Computed values

Compound & Symmetry & Case & observed & Theory & Volume [Å³ per atom] \\
\hline
La₂IrIn₈ & P4/mmm, tetragonal & +1% [110] uniaxial strain & unstrained La2IrIn8 (P4/mmm): volume = 24.79 Å³/atom (293 K, diffraction) & DFT (r2SCAN) & 25 \\
BaRh₂Sn & P6₃/mmc, hexagonal & -1% isotropic strain within the (10-10) plane & - & hybrid DFT (HSE06) & 24 \\
CClF₃ & Cmc2₁, orthorhombic & under an applied pressure of 4.5 GPa & - & DFT (LDA) & 12 \\
Cs₂SnF₂Br₄ & C2/m, monoclinic & - & - & vdW-DF-cx & 32 \\
Ti₂Cr₂CN₃ & Cmm2, orthorhombic & - & - & DFT (r2SCAN) & 9 \\
Sr₃In₂O₆ & I4/mmm, tetragonal & -0.75% isotropic strain within the (001) plane & - & MACE-MPA-0 (machine-learned potential) & 16 \\
In2Sc3GaN6 & Pm & - & - & MACE-MPA-0+D3(BJ) (machine-learned potential) & 11 \\
La2Ir3RhGe4 & P-4m2 & at 20 GPa & - & r²SCAN+rVV10 & 17 \\
ZrNi₄Zn₂Ge & P4/mmm, tetragonal & - & - & vdW-DF3-opt1 & 13 \\
Cs₂RbInF₆ & Fm-3m, cubic & - & - & DFT (PBEsol) & 21 \\
Rb₂PdO₂ & Immm, orthorhombic & - & - & DFT (PBEsol) & 18 \\
Ir8Ni & I4/mmm & at 15 GPa & - & DFT (PBEsol) & 13 \\
V5RuGe2 & P-4m2 & - & - & r²SCAN+D3(BJ)-ATM & 13 \\
TiPtNi2Al4 & R3m & - & - & hybrid DFT (HSE06) & 14 \\
CrV₂NbN₄ & R3m, rhombohedral & - & - & DFT (r2SCAN) & 9 \\
PdPtMnTe₆ & P312, trigonal & - & - & DFT (PBEsol) & 24 \\